GaIn$_2$NAs$_2$ in I-4m2, (100) surface plane, 4.0 Å film | PBE+D3(BJ) (remark: doubtful: it includes the strain energy of another functional's geometry) | surface formation energy: 0.65 J/m^2
GeSi$_2$N$_4$ in P2$_1$/m, neutral vacancy on the N sublattice ($\mathrm{V_{N}}$) (site 2 of 4), 28-atom cell | DFT (PBEsol) (remark: doubtful) | net magnetic moment of the simulation cell (spin only): 0.500 μ_B | largest single-site spin moment (m$_{max}$): 0.074 μ_B
WMoN$_2$ in P3m1 | r2SCAN meta-GGA | density of states within about 0.2 eV of the Fermi energy: 0.627 states/eV per atom | average v$_F$: 3.781 10⁵ m/s
Ni$_3$Fe, (111)-cut slab, about 8 Å thick, with Pt for the outermost Ni | r2SCAN meta-GGA (remark: doubtful) | near-E$_F$ spin polarization: -48.75 %
Ca$_3$La$_3$CdPb in R-3m | r2SCAN meta-GGA | theoretical electronic band gap: 0.00 eV
Ge$_{15}$Si in Pm, neutral vacancy on the Ge sublattice ($\mathrm{V_{Ge}}$) (site 14 of 15), 32-atom cell, Ge-rich | DFT (PBE) | formation energy E$_f$: 2.10 eV
SnSiGe$_2$ in Pmn2$_1$, (100) surface plane, 6.2 Å film, hydrogen-capped | r2SCAN meta-GGA | theoretical lowest direct band-gap energy E$_{dir}$: 1.638 eV
Li$_2$Ga$_2$Se$_3$S in Cm | DFT (PBEsol) | a: 13.43 Å | cell length b: 3.942 Å | lattice constant c: 6.811 Å | density ρ: 3.946 g/cc | mean nearest-neighbour (NN) spacing: 2.362 Å | lattice parameter β (conventional cell): 99.79 °
HfZrO$_4$ in P2$_1$/m | MACE-MPA-0+D3(BJ) (machine-learned potential) | E$_{form}$: -3.66 eV atom⁻¹
GeSi3C in Cm, (010) surface, 5.3 Å film | DFT (PBE) (remark: doubtful: it includes the strain energy of another functional's geometry) | surface formation energy: 1.31 J/m^2
Mg$_4$ZnO$_5$ in I4/m, (110) surface plane, 9.4 Å film | DFT (PBEsol) | surface formation energy: 1.71 J/m^2
ScInCS in P3m1, neutral vacancy on the C sublattice ($\mathrm{V_{C}}$), 36-atom cell | DFT (PBEsol) | average outward relaxation of the first-neighbor shell around the defect: -0.051 Å | largest atomic shift in the host crystal: 0.288 Å
Sb$_4$P$_3$I$_3$, ultrathin sheet | HSE06@PBE (remark: doubtful) | ionisation energy: 5.47 eV
Ge$_5$Si in P3m1, B incorporated on the Si sublattice ($\mathrm{B_{Si}}$), 1 in 4 | DFT-LDA | substitution energy: 0.95 eV
chalcopyrite-type ZnSnSb$_2$, (110) surface plane, 6.7 Å film | optB88-vdW | vacuum work function: 4.69 eV
Zn$_3$CdCl$_8$ in R-3m | DFT-LDA (remark: without LO-TO splitting) | top zone-centre optical mode: 273 cm-1
Ta$_2$NbC$_2$Si in I4mm | PET-OMat-S (machine-learned potential) | G$_H$: 84.16 GPa | polycrystalline Young's modulus (Hill): 220.8 GPa | elastic stiffness coefficient c$_{11}$: 346.2 GPa | elastic stiffness coefficient c$_{12}$: 189.4 GPa | elastic stiffness coefficient c$_{13}$: 111.4 GPa | elastic stiffness coefficient c$_{33}$: 276.4 GPa
InGaAlSb$_3$ in P3m1 | DFT (PBE) | E$_{form}$: -0.13 eV atom⁻¹
Mg2SnO4 in Pbam, (100) surface, 5.2 Å film | HSE06 hybrid DFT | theoretical lowest direct band-gap energy E$_{dir}$: 3.631 eV
Cd3Hg2ZnTe6 in P3m1 | r2SCAN meta-GGA | E$_{form}$: -0.42 eV atom⁻¹
B1 PbSe, (110) surface plane, 6.5 Å film | DFT (PBE) | vacuum work function: 4.39 eV
In$_3$NP$_2$ in P3m1, (11-20) surface plane, 5.9 Å film | r2SCAN meta-GGA | theoretical lowest direct band-gap energy E$_{dir}$: 0.960 eV
Nb$_3$Te$_4$ in P6$_3$/m, (0001) surface plane, 9.1 Å film | DFT-LDA | vacuum work function: 4.70 eV
LiGaS$_2$ in I-42d, (110) surface plane, 10.0 Å film | WC | E$_{vac}$ − E$_{CBM}$: 3.65 eV
CsICl$_2$ in R-3m | DFT-LDA | V/N: 31.2 Å³/atom; vs measured: volume 35.27 Å³/atom (diffraction)
HfZrVTiO8 in Cmm2 | DFT (PBE) | V/N: 11.8 Å³/atom
NbWS$_2$Se$_2$ in P3m1, N incorporated on the S sublattice ($\mathrm{N_{S}}$) (next to 3 Nb), 1 in 8 | PBE+D3(BJ) | density of states within about 0.4 eV of the Fermi energy: 0.360 states/eV per atom
ZrN in P6$_3$/mmc | DFT (PBEsol) | V/N: 12.3 Å³/atom; vs measured: ZrN (Fm-3m): volume 11.99 Å³/atom (diffraction)
ZnTiSb$_2$ in R3m | DFT-LDA | theoretical electronic band gap: 0.00 eV
Pb2SeSO6 in Pm | DFT (PBEsol) | ε(0): 34.9
InAl$_3$C$_3$ in P-6m2, N incorporated on the C sublattice ($\mathrm{N_{C}}$) (4-fold site), 8.33% N | DFT (PBE) | density of states within about 0.4 eV of the Fermi energy: 0.219 states/eV per atom
face-centered tetragonal In, (100) surface plane, 6.7 Å film | r2SCAN meta-GGA | vacuum work function: 4.18 eV; vs measured: In (tetragonal, I4/mmm): work function 4.12 eV